formula & symmetry & theory & remark & highest zone-center phonon frequency [cm⁻¹] & experiment \\
\hline
K2SeO3 & P-3 & HSE06 & without LO-TO splitting & 847 & - \\
cubic Sr$_2$YBiO$_6$ & No. 225 & r2SCAN & without LO-TO splitting & 771 & - \\
rhombohedral Ba$_2$BiI & No. 166 & r²SCAN+rVV10 & without LO-TO splitting & 105 & - \\
double perovskite Ba$_2$YBiO$_6$ & No. 225 & r2SCAN & without LO-TO splitting & 719 & - \\
Cs3BiF6 & Fm-3m & r2SCAN & without LO-TO splitting & 468 & - \\
rhombohedral Sr$_2$SbI & No. 166 & r²SCAN+rVV10 & without LO-TO splitting & 140 & - \\
rhombohedral Ca$_2$SbI & No. 166 & r²SCAN+rVV10 & without LO-TO splitting & 210 & - \\
trigonal Cs$_2$SnF$_6$ & No. 164 & r2SCAN & without LO-TO splitting & 556 & - \\
B8 BeSe & - & HSE06 & without LO-TO splitting & 525 & BeSe (F-43m): highest zone-centre phonon 501 cm⁻¹ (film, Raman scattering) \\
trigonal Rb$_2$PbF$_6$ & No. 164 & r2SCAN & without LO-TO splitting & 510 & - \\